K3As4OBr2Cl4F7 (space group P1, #1); HSEsol; calculated bandgap 4.96 eV
ZnCdMg2Si3As6S (space group P1, #1); r2SCANh; calculated bandgap 2.41 eV
MoBeN2 (space group P6_3mc, #186); an optimally tuned hybrid with spin-orbit coupling; calculated bandgap 1.46 eV
HgCa2Si (space group Fm-3m, #225); HSE06; calculated bandgap 0.09 eV
RhVB3 (space group Cmcm, #63); r2SCAN; calculated bandgap 0.00 eV
NaLaO2 (space group I41/amd); HSE06; calculated bandgap 4.74 eV
trizinc diarsenide (space group I4_1/acd, #142); HSE06; calculated bandgap 1.00 eV [measured: band gap 1.0 eV]
Sn3TeSe2 (space group Pnma, #62); HSE06; calculated bandgap 0.79 eV
BaLaScTiO6 (space group R3); HSE06; calculated bandgap 4.58 eV
ScLaP2O2N4 (space group C2/c, #15); HSE06; calculated bandgap 4.23 eV
TlBr3 (space group Cccm); HSE06; calculated bandgap 2.47 eV
4H-GaN (space group P63mc); G0W0 with spin-orbit coupling; calculated bandgap 3.38 eV [measured: GaN (wurtzite, P63mc): band gap 3.3 eV]